First-principles data

With DFT-PBE, we obtain for the (10-10) surface of ZrTa2C3 in P-3m1 (8.3 Å film) an E_vac − E_F of 4.44 eV.
With DFT-PBE, we obtain for the (001) face of beta-FeB in Pnma (film thickness 8.0 Å) an E_vac − E_F of 4.71 eV. Experiment gives FeB (Pnma) a work function of 3.6 eV.
Calculations on the (110) face of CsCl-type LaHg (film thickness 16.6 Å) with DFT-PBE yield an E_vac − E_F of 3.02 eV.
Calculations on a sheet of 3R-NbS2 in R3m (1 layer) with r2SCAN+D3(BJ) yield an E_vac − E_F of 6.23 eV.
Calculations on the (110) face of half-Heusler NiZnSb (film thickness 10.3 Å) with DFT-PBE yield an E_vac − E_F of 4.33 eV.
With PBEsol+D4, we obtain for the (110) face of tetragonal Cd1 O2 Zn1 in P4/mmm (film thickness 6.9 Å) an E_vac − E_F of 4.79 eV.
With PW91, we obtain for the (110) face of tetragonal Hf2 N5 Ti2 Zr1 in I4/mmm (film thickness 6.6 Å) an E_vac − E_F of 2.22 eV.
With DFT-PBEsol, we obtain for the (100) surface of PtNi5 in C2/m (12.2 Å film) an E_vac − E_F of 5.22 eV.
With DFT-PBE, we obtain for the (001) surface of HfMoSi in Pnma (16.4 Å film) an E_vac − E_F of 4.25 eV.
With PBE+rVV10L, we obtain for the (110) face of tetragonal In1 Ti1 in P4/mmm (film thickness 10.5 Å) an E_vac − E_F of 4.18 eV.
Calculations on the (100) face of orthorhombic Pd1 Pt1 Si2 in Pmn2₁ (film thickness 3.6 Å) with DFT-PBE yield an E_vac − E_F of 4.93 eV.
With r2SCAN+rVV10, we obtain for the (110) face of orthorhombic Ge1 Ir1 Ni1 Si1 in Pmm2 (film thickness 9.1 Å) an E_vac − E_F of 4.93 eV.
Calculations on the (110) face of rock-salt TiN (film thickness 4.5 Å) with DFT-PBE yield an E_vac − E_F of 3.26 eV. In the lab, TiN (Fm-3m) shows a work function of 4.7 eV.
With DFT-PBE, we obtain for the (001) face of orthorhombic Mo1 Si6 W2 in C222 (film thickness 13.2 Å) an E_vac − E_F of 4.39 eV.
With DFT-PBE, we obtain for an isolated sheet of Nb1 Te4 W1 (at an in-plane biaxial strain of +3%) an E_vac − E_F of 4.96 eV.
With DFT-PBEsol, we obtain for the (111) face of fcc Sn (film thickness 13.7 Å) an E_vac − E_F of 3.91 eV. In experiments on Sn (γ, hexagonal), the work function is 4.28 eV (above about 200 C transition, photoelectric).
Calculations on a (001)-oriented film of Ni1 Si1 (thickness ≈ 11 Å, Pt substituted for the outermost Ni) with DFT-PBE yield an E_vac − E_F of 4.62 eV.
Calculations on the (110) face of L21 CrCo₂Si (film thickness 7.9 Å) with DFT-PBEsol yield an E_vac − E_F of 4.84 eV.
Calculations on the (112̄0) face of trigonal C1 Nb2 in P3̄m1 (film thickness 4.7 Å) with DFT (LDA) yield an E_vac − E_F of 3.34 eV.
With DFT-PBE, we obtain for the (001) surface of HfGe2 in Cmcm (3.7 Å film) an E_vac − E_F of 4.14 eV.
Calculations on the (101̄0) face of hexagonal C2 Nb1 Si1 in P6₃mc (film thickness 8.2 Å) with DFT (r2SCAN) yield an E_vac − E_F of 3.91 eV.
Calculations on the (101̄0) face of hexagonal Ba1 Tl2 in P6₃/mmc (film thickness 4.5 Å) with DFT-PBEsol yield an E_vac − E_F of 3.19 eV.
Calculations on the (101̄0) face of trigonal Cr1 Mn1 Te2 in P3̄m1 (film thickness 7.1 Å) with DFT-PBE yield an E_vac − E_F of 4.35 eV.
Calculations on the (101) surface of L10 NiFe in P4/mmm (8.2 Å film) with DFT-PBE yield an E_vac − E_F of 4.87 eV.
With DFT (LDA), we obtain for the (100) face of orthorhombic Ag1 Cu1 Ni1 Sn1 in Pmn2₁ (film thickness 4.5 Å) an E_vac − E_F of 4.66 eV.
Calculations on the (0001) face of trigonal Te (film thickness 13.9 Å) with PBE+D3(BJ) yield an E_vac − E_F of 4.82 eV. Experimentally, Te (P3121) has a work function of 4.8 eV (approximate value).
Calculations on the (010) face of orthorhombic Hf1 Si2 Ti1 in Pmc2₁ (film thickness 15.3 Å) with DFT-PBEsol yield an E_vac − E_F of 3.98 eV.
Calculations on the (112̄0) face of hexagonal Be in P6₃/mmc (film thickness 13.6 Å) with DFT-PBEsol yield an E_vac − E_F of 3.95 eV. When Be (P63/mmc) is measured, the work function is 4.98 eV.
With DFT-PBE, we obtain for the neutral Va_Te defect in a sheet of Hf1 S1 Te1 (36-atom simulation cell, biaxially strained in-plane by +2.4%) (remark: doubtful) an E_vac − E_F of 4.45 eV.
Calculations on the (100) face of C11b Cr₂Al (film thickness 4.4 Å) with DFT (LDA) (remark: doubtful) yield an E_vac − E_F of 3.89 eV.
With DFT (LDA), we obtain for the (010) face of orthorhombic PtSi (film thickness 3.6 Å) an E_vac − E_F of 5.18 eV. In experiments on PtSi (Pnma), the work function is 5.4 eV (approximate mid-value of reported values).
With DFT-PBE, we obtain for the (100) face of orthorhombic Hg2 Rb1 in Imma (film thickness 8.0 Å) an E_vac − E_F of 1.78 eV.